With PET-MAD-S 1.6 (machine-learned potential), we obtain for GaAlAs2 (P3m1) ((0001)-plane biaxial strain: +1%) an average lattice thermal conductivity at 300 K of 40.51 W/(m K), a κL (⊥ c, 300 K) of 43.47 W/(m K), a c-axis phonon thermal conductivity κph at T = 300 K of 34.60 W/(m K) and an orientation-averaged phonon thermal conductivity at 300 K for isotopically pure material of 41.36 W/(m K). When unstrained Al0.5Ga0.5As (alloy, F-43m) is measured, the thermal conductivity is 11 W/(m K) (alloy).
With PET-OMAD-S (machine-learned potential), we obtain for theta-aluminum oxide an average lattice thermal conductivity at 300 K of 34.68 W/(m K) and an orientation-averaged phonon thermal conductivity at 300 K for isotopically pure material of 34.74 W/(m K). In the lab, Al2O3 (alumina) shows a thermal conductivity of 30 W/(m K) (ceramic, 298 K).
With PET-MAD-S 1.6 (machine-learned potential), we obtain for CuInTe2 (I-42d) an average lattice thermal conductivity at 300 K of 8.653 W/(m K), a κL (⊥ c, 300 K) of 8.658 W/(m K), a c-axis phonon thermal conductivity κph at T = 300 K of 8.643 W/(m K) and an orientation-averaged phonon thermal conductivity at 300 K for isotopically pure material of 8.778 W/(m K). Measurements on CuInTe2 (I-42d) find a thermal conductivity of 4.9 W/(m K) (chalcopyrite, 300 K) and a thermal conductivity of 4.8 W/(m K) (300 K, less the electrons' part).
With DFT (r2SCAN), we obtain for ZnCdTe2 (P-4m2) ((4+4) SL) an average lattice thermal conductivity at 300 K of 4.314 W/(m K), a κL (⊥ c, 300 K) of 4.854 W/(m K), a c-axis phonon thermal conductivity κph at T = 300 K of 3.235 W/(m K) and an orientation-averaged phonon thermal conductivity at 300 K for isotopically pure material of 4.406 W/(m K). Experimentally, Cd0.5Zn0.5Te (alloy, F-43m) has a thermal conductivity of 2.473 W/(m K) (295 K, photopyroelectric diffusivity and effusivity).
With PET-OMAD-S (machine-learned potential), we obtain for BSi2P (I-42d) (at a pressure of 4 GPa) an average lattice thermal conductivity at 300 K of 123.1 W/(m K), a κL (⊥ c, 300 K) of 124.8 W/(m K), a c-axis phonon thermal conductivity κph at T = 300 K of 119.6 W/(m K) and an orientation-averaged phonon thermal conductivity at 300 K for isotopically pure material of 131.7 W/(m K).
With PET-OMAD-S+D3(BJ) (machine-learned potential), we obtain for GeSnO4 (P2_1/c) an average lattice thermal conductivity at 300 K of 19.74 W/(m K) and an orientation-averaged phonon thermal conductivity at 300 K for isotopically pure material of 20.52 W/(m K).
Calculations on AlGaN2 (P-4m2) ((2+2) SL) with DFT-PBEsol yield an average lattice thermal conductivity at 300 K of 108.0 W/(m K), a κL (⊥ c, 300 K) of 125.0 W/(m K), a c-axis phonon thermal conductivity κph at T = 300 K of 74.06 W/(m K) and an orientation-averaged phonon thermal conductivity at 300 K for isotopically pure material of 116.0 W/(m K).
Calculations on calcite-type zinc carbonate (at a pressure of 1.5 GPa) with PET-MAD-S 1.6 (machine-learned potential) yield an average lattice thermal conductivity at 300 K of 5.580 W/(m K), a κL (⊥ c, 300 K) of 5.371 W/(m K), a c-axis phonon thermal conductivity κph at T = 300 K of 5.997 W/(m K) and an orientation-averaged phonon thermal conductivity at 300 K for isotopically pure material of 5.669 W/(m K). Experiment gives ZnCO3 (R-3c) a thermal conductivity of 3.31 W/(m K) (polycrystal, 99% dense, 308 K, measured on a machined disk) and a thermal conductivity of 3.47 W/(m K) (polycrystal, 308 K, Birch-type apparatus on machined disks). Experiment gives ZnCO3 (R-3c) at ambient pressure a thermal conductivity of 3.43 W/(m K) (polycrystal, 97% dense, 308 K, steady state).
Calculations on Mg6Se5O (P31m) with PET-OMAD-S+D3(BJ) (machine-learned potential) yield an average lattice thermal conductivity at 300 K of 3.906 W/(m K), a κL (⊥ c, 300 K) of 3.868 W/(m K), a c-axis phonon thermal conductivity κph at T = 300 K of 3.983 W/(m K) and an orientation-averaged phonon thermal conductivity at 300 K for isotopically pure material of 4.008 W/(m K).
Calculations on lithium peroxide (P-6m2) (at a pressure of 12 GPa) with DFT (r2SCAN) (remark: doubtful) yield an average lattice thermal conductivity at 300 K of 17.75 W/(m K), a c-axis phonon thermal conductivity κph at T = 300 K of 17.75 W/(m K) and an orientation-averaged phonon thermal conductivity at 300 K for isotopically pure material of 17.98 W/(m K).
Calculations on m-hafnia with PET-OMat-S (machine-learned potential) yield an average lattice thermal conductivity at 300 K of 9.775 W/(m K) and an orientation-averaged phonon thermal conductivity at 300 K for isotopically pure material of 9.806 W/(m K). Experimentally, it has a thermal conductivity of 1.67 W/(m K) (monoclinic, 311 K).
Calculations on Ga2O3 (P63/mmc) with PET-OMAD-S (machine-learned potential) yield an average lattice thermal conductivity at 300 K of 6.126 W/(m K), a κL (⊥ c, 300 K) of 6.004 W/(m K), a c-axis phonon thermal conductivity κph at T = 300 K of 6.371 W/(m K) and an orientation-averaged phonon thermal conductivity at 300 K for isotopically pure material of 6.156 W/(m K). In experiments on Ga2O3 (β, C2/m), the thermal conductivity is 0.2 W/(cm K) and the thermal conductivity is 21 W/(m K).
With PET-OMat-S (machine-learned potential), we obtain for hafnium disulphide (I4/m) an average lattice thermal conductivity at 300 K of 2.902 W/(m K), a κL (⊥ c, 300 K) of 1.740 W/(m K), a c-axis phonon thermal conductivity κph at T = 300 K of 5.227 W/(m K) and an orientation-averaged phonon thermal conductivity at 300 K for isotopically pure material of 2.910 W/(m K).
Calculations on spinel magnesium indium oxide with PET-MAD-S 1.6 (machine-learned potential) yield an average lattice thermal conductivity at 300 K of 24.59 W/(m K) and an orientation-averaged phonon thermal conductivity at 300 K for isotopically pure material of 24.70 W/(m K).
Calculations on coloradoite (mercuric telluride) ((001)-plane biaxial strain: +2.4%) with DFT-PBEsol (remark: doubtful: two programs disagree under PBEsol) yield an average lattice thermal conductivity at 300 K of 2.494 W/(m K), a κL (⊥ c, 300 K) of 2.552 W/(m K), a c-axis phonon thermal conductivity κph at T = 300 K of 2.379 W/(m K) and an orientation-averaged phonon thermal conductivity at 300 K for isotopically pure material of 2.506 W/(m K). As measured, HgTe (F-43m) has a thermal conductivity of 2 W/(m K) (298 K, undoped). As measured, unstrained HgTe (F-43m) has a thermal conductivity of 0.02 W/(cm K).
With DFT-PBEsol, we obtain for Ca2AgInSe4 (I-42m) (remark: doubtful) an average lattice thermal conductivity at 300 K of 0.646 W/(m K), a κL (⊥ c, 300 K) of 0.757 W/(m K), a c-axis phonon thermal conductivity κph at T = 300 K of 0.424 W/(m K) and an orientation-averaged phonon thermal conductivity at 300 K for isotopically pure material of 0.647 W/(m K).
With DFT-PBEsol, we obtain for zinc-blende ZnSe (F-43m) an average lattice thermal conductivity at 300 K of 20.02 W/(m K) and an orientation-averaged phonon thermal conductivity at 300 K for isotopically pure material of 21.07 W/(m K). Measurements on it find a thermal conductivity of 19 W/(m K) (300 K).
With DFT (r2SCAN), we obtain for ZnSiN2 (R3m) (at 3 GPa) an average lattice thermal conductivity at 300 K of 63.32 W/(m K), a κL (⊥ c, 300 K) of 71.18 W/(m K), a c-axis phonon thermal conductivity κph at T = 300 K of 47.60 W/(m K) and an orientation-averaged phonon thermal conductivity at 300 K for isotopically pure material of 74.09 W/(m K).
Calculations on LiVOsPb (F-43m) with DFT (r2SCAN) (remark: doubtful: two programs disagree under PBEsol) yield an average lattice thermal conductivity at 300 K of 3.410 W/(m K) and an orientation-averaged phonon thermal conductivity at 300 K for isotopically pure material of 3.422 W/(m K).
With DFT (r2SCAN), we obtain for ZnS2 (Pa-3) an average lattice thermal conductivity at 300 K of 2.994 W/(m K) and an orientation-averaged phonon thermal conductivity at 300 K for isotopically pure material of 3.010 W/(m K).
With PET-OMat-S (machine-learned potential), we obtain for ScGaAl2N4 (Cmmm) (at a pressure of 16 GPa) an average lattice thermal conductivity at 300 K of 22.48 W/(m K) and an orientation-averaged phonon thermal conductivity at 300 K for isotopically pure material of 22.66 W/(m K).
Calculations on KLi2F3 (Immm) with DFT (r2SCAN) yield an average lattice thermal conductivity at 300 K of 3.847 W/(m K) and an orientation-averaged phonon thermal conductivity at 300 K for isotopically pure material of 3.866 W/(m K).
Calculations on alpha-bismuth(III) telluride (at a pressure of 1.5 GPa) with PET-OMAD-S+D3(BJ) (machine-learned potential) yield an average lattice thermal conductivity at 300 K of 3.723 W/(m K), a κL (⊥ c, 300 K) of 3.474 W/(m K), a c-axis phonon thermal conductivity κph at T = 300 K of 4.222 W/(m K) and an orientation-averaged phonon thermal conductivity at 300 K for isotopically pure material of 3.760 W/(m K). When Bi2Te3 (R-3m) at ambient pressure is measured, the thermal conductivity is 0.007 W/(cm K) (along c, 298 K). When Bi2Te3 (rhombohedral, R-3m) at ambient pressure is measured, the thermal conductivity is 1.5 W/(m K) (in the basal plane, approximate value). When Bi2Te3 (tetradymite, R-3m) at ambient pressure is measured, the thermal conductivity is 3 W/(m K) (300 K).
With PET-OMat-S (machine-learned potential), we obtain for zinc-blende gallium(III) nitride (F-43m) an average lattice thermal conductivity at 300 K of 194.4 W/(m K) and an orientation-averaged phonon thermal conductivity at 300 K for isotopically pure material of 277.7 W/(m K). Experiment gives GaN (P63mc) a thermal conductivity of 2 W/(cm K) (approximate).
With PET-MAD-S 1.6 (machine-learned potential), we obtain for MgZnO2 (R3m) ((0001)-plane biaxial strain: +1%) an average lattice thermal conductivity at 300 K of 40.69 W/(m K), a κL (⊥ c, 300 K) of 46.38 W/(m K), a c-axis phonon thermal conductivity κph at T = 300 K of 29.30 W/(m K) and an orientation-averaged phonon thermal conductivity at 300 K for isotopically pure material of 44.11 W/(m K).
Calculations on MgZn3O4 (Cmmm) (ε_[100] = -2.4%, uniaxial) with PET-MAD-S 1.6 (machine-learned potential) yield an average lattice thermal conductivity at 300 K of 10.05 W/(m K) and an orientation-averaged phonon thermal conductivity at 300 K for isotopically pure material of 10.20 W/(m K).
Calculations on Ga2AlPAs2 (P3m1) (+0.75% biaxial strain in the (0001) plane) with PET-OMat-S (machine-learned potential) yield an average lattice thermal conductivity at 300 K of 27.77 W/(m K), a κL (⊥ c, 300 K) of 30.75 W/(m K), a c-axis phonon thermal conductivity κph at T = 300 K of 21.80 W/(m K) and an orientation-averaged phonon thermal conductivity at 300 K for isotopically pure material of 28.18 W/(m K).
With DFT-PBEsol, we obtain for zinc-blende beryllium sulphide (F-43m) an average lattice thermal conductivity at 300 K of 184.9 W/(m K) and an orientation-averaged phonon thermal conductivity at 300 K for isotopically pure material of 204.8 W/(m K).
Calculations on ScGaCu2O4 (P-3m1) ((1+1) SL) with DFT-PBEsol (remark: doubtful: two programs disagree under PBEsol) yield an average lattice thermal conductivity at 300 K of 13.99 W/(m K), a c-axis phonon thermal conductivity κph at T = 300 K of 18.64 W/(m K) and an orientation-averaged phonon thermal conductivity at 300 K for isotopically pure material of 14.21 W/(m K).
With PET-OMat-S (machine-learned potential), we obtain for Ga3AlP2As2 (Amm2) an average lattice thermal conductivity at 300 K of 28.34 W/(m K) and an orientation-averaged phonon thermal conductivity at 300 K for isotopically pure material of 28.98 W/(m K).
With DFT-PBEsol, we obtain for Mg4CdZnO6 (P-3m1) (remark: doubtful: the result may have an error that comes from the set-up or the analysis) an average lattice thermal conductivity at 300 K of 8.466 W/(m K), a c-axis phonon thermal conductivity κph at T = 300 K of 4.923 W/(m K) and an orientation-averaged phonon thermal conductivity at 300 K for isotopically pure material of 8.717 W/(m K).
With PET-OMAD-S (machine-learned potential), we obtain for SrMg2N2 (P-3m1) an average lattice thermal conductivity at 300 K of 10.77 W/(m K), a κL (⊥ c, 300 K) of 12.14 W/(m K), a c-axis phonon thermal conductivity κph at T = 300 K of 8.035 W/(m K) and an orientation-averaged phonon thermal conductivity at 300 K for isotopically pure material of 10.96 W/(m K).